Computed values

[r2SCAN] MnCo3Pd2Ni2 in P-4m2: polycrystalline longitudinal elastic wave velocity vl = 5.433 km s⁻¹, isotropic aggregate VS = 2.796 km s⁻¹, Debye temperature (elastic) = 404.0 K
[PBEsol] VNi5As in P4/mmm: elastic stiffness c44 = 81.55 GPa, Poisson's ratio νH in the Hill approximation = 0.354, polycrystalline longitudinal elastic wave velocity vl = 5.822 km s⁻¹, isotropic aggregate VS = 2.769 km s⁻¹, Debye temperature (elastic) = 407.1 K
[r2SCAN] CaGaF5 in No. 12: effective mass of electrons = 0.58 m_0
[r2SCAN] SrCaS2O8 in R-3: volume = 12.9 Å^3/atom
[SevenNet-0 (machine-learned potential)] Mg2FePtO6 in R-3: elastic stiffness c44 = 56.62 GPa, Poisson's ratio νH in the Hill approximation = 0.311, polycrystalline longitudinal elastic wave velocity vl = 6.078 km s⁻¹, isotropic aggregate VS = 3.181 km s⁻¹, Debye temperature (elastic) = 475.9 K
[SCAN+rVV10] CBr4 in I-42m, at 1 GPa: volume = 26.8 Å^3/atom [measured: CBr4 (C2/c) at ambient pressure: volume 31.88 Å³/atom (diffraction)]
[PET-OMat-S (machine-learned potential)] Zr3In2Ga in P4/mmm, -1.5% uniaxial strain along [100]: strain energy per atom = 1.790 meV per atom, uniaxial tensile stress (negative in compression) = -1.860 GPa
[PBEsol] ScF3 in Pm-3m, -1% uniaxial strain along [110]: frequency of the lowest Γ-point optical mode (negative values denote imaginary frequencies) = 119.2 cm⁻¹, average electronic part of the relative permittivity = 2.255, long-wavelength index of refraction (isotropic average) = 1.502 [measured: unstrained ScF3 (Pm-3m): refractive index 1.401 (at 589 nm, only one index listed)]
[LDA] MnAlGe in No. 59, magnetic configuration: parallel: calculated band gap Eg = 0.00 eV [measured: MnAlGe (P4/nmm): band gap 0 eV (metallic, no gap)]
[LDA] PdAu4Ag in No. 216: average DOS within approximately ±0.2 eV of the Fermi level = 0.310 states/eV per atom
[MACE-MPA-0 (machine-learned potential)] NaBiTi2O6 in No. 15: GH = 20.72 GPa, Young's modulus E in the Hill approximation = 54.73 GPa, Poisson's ratio νH in the Hill approximation = 0.321, polycrystalline longitudinal elastic wave velocity vl = 4.252 km s⁻¹, isotropic aggregate VS = 2.183 km s⁻¹, Debye temperature (elastic) = 287.8 K
[SevenNet-l3i5 (machine-learned potential)] LaBi2 in Cmcm: formation energy = -0.76 eV atom⁻¹
[PBEsol+DMFT] MoCr4Al in No. 216, [110] axis strained by +1.5%, remaining dimensions unchanged: largest long-lived d-shell local moment in the paramagnetic state = 0.165 μ_B, largest instantaneous d-shell moment m_inst = 1.951 μ_B, quasiparticle mass renormalization = 1.232
[PBEsol] NbTa2W8 in C2/m: formation energy = -0.08 eV atom⁻¹
[MACE-MPA-0+D3(BJ) (machine-learned potential)] Ca2CrVO6 in No. 12: compression modulus = 162 GPa
[HSE06] Cs2Mg2Zn6As3P3 in No. 42, 47% unlike-species pairs, Fmm2 ordering: volume = 23.5 Å^3/atom
[mBEEF] Ti4WCu3 in No. 123, (100)-plane biaxial strain: -4.5%: calculated band gap Eg = 0.00 eV
[r2SCAN] Ti4FePd3 in No. 123: formation energy = -0.45 eV atom⁻¹
[HSE06] MgAl2B6 in No. 191: frequency of the lowest Γ-point optical mode (negative values denote imaginary frequencies) = 249.8 cm⁻¹
[HISS] RhCu4Al5 in No. 12: volume = 14.0 Å^3/atom
[HSE06] MnFe2SiGe in No. 25 (remark: doubtful: it includes the strain energy of another functional's geometry): total-energy difference E − E(ordered P2/m) = -2.080 meV per atom
[HSE06] GaCuS2 in No. 166: calculated smallest valence-to-conduction band gap at the same k-point = 2.543 eV, hole effective mass (harmonic mean over directions) = 0.573 m_0 [measured: GaCuS2 (chalcopyrite, I-42d): band gap 2.43 eV (direct), hole mass 0.69 m_e]
[HSE03] Sc3Au4 in I4/mmm, on the lattice of Sc3Cu4: calculated band gap Eg = 0.00 eV
[PET-OMat-S (machine-learned potential)] W4AgRhAl6 in No. 164 (remark: without LO-TO splitting): ω_max(Γ) = 549 cm⁻¹